DFT results

According to DFT (PBEsol), a neutral Au-site vacancy (V_Au) (site 4 of 4) in Sn4CuAu3 [P-3m1] (48-atom cell) has a density of states within about 0.4 eV of the Fermi level of 0.363 states/eV per atom.
At the HSE06+D3(BJ) level, silicon(IV) selenide [P21/c] shows a theoretical widest gap near the Fermi level of 3.189 eV and a theoretical gap between filled and empty levels of 3.189 eV. Measurements on SiSe2 (phase not stated) find a band gap of 2.4 eV.
At the r2SCAN meta-GGA level, a (010) slab of Y3Si [Pnma] (9.0 Å film) shows a surface energy of 1.16 J/m².
At the DFT (PBEsol) level, SrIn2O4 [Fd-3m] shows a longitudinal speed of sound in a polycrystal of 5.247 km/s, a transverse speed of sound in a polycrystal of 2.250 km/s and an elastic Debye temperature of 306.4 K.
According to HSE06 hybrid DFT, gallium orthotantalate [C2/m] has an energy of formation of -2.52 eV per atom.
According to HSE06 hybrid DFT, the (101) surface of LaNbO4 [I41/a] (14.6 Å film) has a theoretical smallest direct gap of 5.412 eV. Experimentally, bulk LaNbO4 (monoclinic fergusonite, C2/c) has a band gap of 4.35 eV (powder, UV-vis diffuse reflectance).
According to r2SCAN meta-GGA, a (100) slab of In3P2As [Pmn21] (6.3 Å film) has a surface energy of 0.71 J/m².
According to r2SCAN+SOC, a (110) slab of MoTi3Si4 [Cmc21] (11.7 Å film) has a work function of 4.62 eV.
According to r2SCAN meta-GGA, Ga3Rh2Ru [P4/mmm] has a lattice constant a of 3.006 Å and a lattice constant c of 8.957 Å.
According to M06-SX, V2TiMoS8 [Pmm2] has a largest spin moment on one atom of 1.155 μB.
According to HSE12s, a (11-20) slab of Zn2Ca2SrSi2 [R-3m] (10.4 Å film) has a density of states within about 0.2 eV of the Fermi level of 0.452 states/eV per atom.
According to r2SCAN meta-GGA, a neutral As-site vacancy (V_As) (site 8 of 8) in Al3In5As8 [Pm] (32-atom cell) has a mean outward shift of the defect site's first shell of neighbours of -0.087 Å and a largest shift of a host atom of 0.623 Å.
At the DFT (PBEsol) level, the (100) surface of Tl4InBr5 [I4/m] (15.5 Å film) shows a surface energy of 0.11 J/m².
According to r2SCAN meta-GGA, a neutral Ti-site vacancy (V_Ti) in Al9TaTi2 [Fmmm] (36-atom cell) has a density of states within about 0.4 eV of the Fermi level of 0.327 states/eV per atom.
At the r2SCAN meta-GGA level, CoFe5 [P-1] shows a volume of 11.6 Å³ per atom.
At the SCAN+rVV10 level, a neutral Se-site vacancy (V_Se) (site 3 of 3) in Pt2Se3Te [P2/m] (24-atom cell, from the pure elements) (remark: doubtful: it includes the strain energy of another functional's geometry) shows a defect formation energy of 2.17 eV.
According to r2SCAN+SOC, Y8SbTe4Se3 [R-3m] has a density of states within about 0.4 eV of the Fermi level of 0.435 states/eV per atom.
At the r2SCAN+SOC level, a neutral Ga-on-P antisite (Ga_P) (next to 2 Al and 2 Ga) in AlGa3P3As [Pm] (32-atom cell) shows a theoretical widest gap near the Fermi level of 0.919 eV and a theoretical gap between filled and empty levels of 0.000 eV.
According to HSE06 hybrid DFT, a neutral Bi-on-Ag antisite (Bi_Ag) in BiAg2SrF8 [P-1] (36-atom cell, from the pure elements) (remark: doubtful: it includes the strain energy of another functional's geometry) has a defect formation energy of -6.47 eV.
At the DFT (PBEsol) level, a Fe substitutional on Co (Fe_Co) in Co2YSi2 [I4/mmm] (25% Fe) shows a density of states within about 0.4 eV of the Fermi level of 0.570 states/eV per atom.
At the r2SCAN meta-GGA level, the (001) surface of TaPt [Pmma] (14.9 Å film) shows a surface energy of 2.45 J/m².
At the DFT (PBEsol) level, sigma-dinickel diphosphate (remark: not the ground state) shows a largest spin moment on one atom of 1.625 μB.
At the vdW-DF2 level, SnMn3Ge2 [P6/mmm] shows a density of states within about 0.4 eV of the Fermi level of 0.662 states/eV per atom, a spin polarisation near the Fermi level of -5.90 % and a largest spin moment on one atom of 1.998 μB.
According to r2SCAN meta-GGA, a Si substitutional on As (Si_As) in Ca3AsP2 [P-62m] (1 in 6) has a lattice constant a of 7.721 Å, a lattice constant c of 5.798 Å, a mean distance from the doped site to its nearest neighbour of 2.374 Å and a change in volume per atom of 0.137 %.
According to PET-OMAD-S (machine-learned potential), Zn6S5Se [C222] has an energy of formation of -0.80 eV per atom.
According to DD-r2SCANH, a Se substitutional on Mg (Se_Mg) in magnesium monoxide (1 in 27) (remark: doubtful) has a theoretical widest gap near the Fermi level of 4.185 eV. Experiment gives undoped MgO (Fm-3m) a band gap of 7.8 eV.
At the r2SCAN+D4 level, a neutral Hg-on-Te antisite (Hg_Te) in HgNaKTe2 [I-4m2] (25-atom cell) shows a theoretical widest gap near the Fermi level of 0.821 eV and a theoretical gap between filled and empty levels of 0.821 eV.
According to r2SCAN meta-GGA, W5Ta3 [P4/mmm] has a lattice constant a of 3.202 Å, a lattice constant c of 12.93 Å, a density of 18.31 g/cm³, a mean distance to the nearest neighbour of 2.758 Å and a shortest distance between two atoms of 2.729 Å.
At the r2SCAN+SOC level, a (10-10) slab of CuZr6Te2 [P-62m] (19.7 Å film) shows a work function of 3.60 eV.
According to PBEsol+D3(BJ), a Br substitutional on Se (Br_Se) (site 3 of 3) in Ga4Se3S [Pmc21] (1 in 12) has a theoretical widest gap near the Fermi level of 0.594 eV and a theoretical gap between filled and empty levels of 0.000 eV.
According to r2SCAN meta-GGA, the (010) surface of BaCo2Ga5 [Immm] (13.7 Å film) has a work function of 3.74 eV.
According to vdW-DF3-opt1, a (100) slab of Ni2CoVSi5 [Imm2] (7.6 Å film) has a work function of 4.87 eV.